DFT results

Formula	Symmetry	Case	expt.	Method	Result
ThCr2Si2-type SrPd2Sb2	-	-	-	PBEsol, harmonic	PBEsol frequency of the lowest zone-center optical mode (imaginary given as negative) -42 cm^-1; GGA-PBEsol frequency of the top Gamma-point phonon excluding the LO shift 180 cm^-1; minimum phonon wavenumber over wave vectors that double the unit cell (DFT-PBEsol, negative when imaginary) -37 cm^-1; PBEsol minimum phonon frequency ω_min (negative if imaginary, otherwise set to 0) -42 cm^-1; upper edge of the PBEsol phonon spectrum 188 cm^-1
Tb11CdAuGe8Si3O42	P-3m1, No. 164	element: Ge	-	PBEsol, harmonic	PBEsol frequency of the lowest zone-center optical mode (imaginary given as negative) 41 cm^-1; GGA-PBEsol frequency of the top Gamma-point phonon excluding the LO shift 811 cm^-1; minimum phonon wavenumber over wave vectors that double the unit cell (DFT-PBEsol, negative when imaginary) 35 cm^-1; PBEsol minimum phonon frequency ω_min (negative if imaginary, otherwise set to 0) 0 cm^-1; upper edge of the PBEsol phonon spectrum 827 cm^-1; PBEsol mean phonon frequency ⟨ω⟩ 377 cm^-1
Cu2TiO3	Pmmn	-	-	PBEsol, harmonic	PBEsol frequency of the lowest zone-center optical mode (imaginary given as negative) -94 cm^-1; GGA-PBEsol frequency of the top Gamma-point phonon excluding the LO shift 685 cm^-1; minimum phonon wavenumber over wave vectors that double the unit cell (DFT-PBEsol, negative when imaginary) -80 cm^-1; PBEsol minimum phonon frequency ω_min (negative if imaginary, otherwise set to 0) -94 cm^-1; upper edge of the PBEsol phonon spectrum 686 cm^-1
CaNi2O4	Pnma	-	-	PBEsol, harmonic	PBEsol frequency of the lowest zone-center optical mode (imaginary given as negative) 104 cm^-1; GGA-PBEsol frequency of the top Gamma-point phonon excluding the LO shift 576 cm^-1; minimum phonon wavenumber over wave vectors that double the unit cell (DFT-PBEsol, negative when imaginary) 60 cm^-1; PBEsol minimum phonon frequency ω_min (negative if imaginary, otherwise set to 0) 0 cm^-1; upper edge of the PBEsol phonon spectrum 576 cm^-1; PBEsol mean phonon frequency ⟨ω⟩ 340 cm^-1
nickelous oxide	Fm-3m, No. 225	-	highest zone-centre phonon 399 cm⁻¹ (at room temperature, by infrared reflectivity, on a single crystal)	PBEsol, harmonic	PBEsol frequency of the lowest zone-center optical mode (imaginary given as negative) 323 cm^-1; GGA-PBEsol frequency of the top Gamma-point phonon excluding the LO shift 373 cm^-1; minimum phonon wavenumber over wave vectors that double the unit cell (DFT-PBEsol, negative when imaginary) 163 cm^-1; PBEsol minimum phonon frequency ω_min (negative if imaginary, otherwise set to 0) 0 cm^-1; upper edge of the PBEsol phonon spectrum 439 cm^-1; PBEsol mean phonon frequency ⟨ω⟩ 281 cm^-1
V3Ru5CuGe	R3m, No. 160	element: Ge	-	PBEsol, harmonic	PBEsol frequency of the lowest zone-center optical mode (imaginary given as negative) 111 cm^-1; GGA-PBEsol frequency of the top Gamma-point phonon excluding the LO shift 274 cm^-1; minimum phonon wavenumber over wave vectors that double the unit cell (DFT-PBEsol, negative when imaginary) 56 cm^-1; PBEsol minimum phonon frequency ω_min (negative if imaginary, otherwise set to 0) 0 cm^-1; upper edge of the PBEsol phonon spectrum 318 cm^-1; PBEsol mean phonon frequency ⟨ω⟩ 195 cm^-1
LiPdH3	Pm-3m, No. 221	-	-	PBEsol, harmonic	PBEsol frequency of the lowest zone-center optical mode (imaginary given as negative) 153 cm^-1; GGA-PBEsol frequency of the top Gamma-point phonon excluding the LO shift 1645 cm^-1; minimum phonon wavenumber over wave vectors that double the unit cell (DFT-PBEsol, negative when imaginary) -82 cm^-1; PBEsol minimum phonon frequency ω_min (negative if imaginary, otherwise set to 0) -82 cm^-1; upper edge of the PBEsol phonon spectrum 1770 cm^-1; ω_tilt of the octahedra (PBEsol, negative if imaginary) -82 cm^-1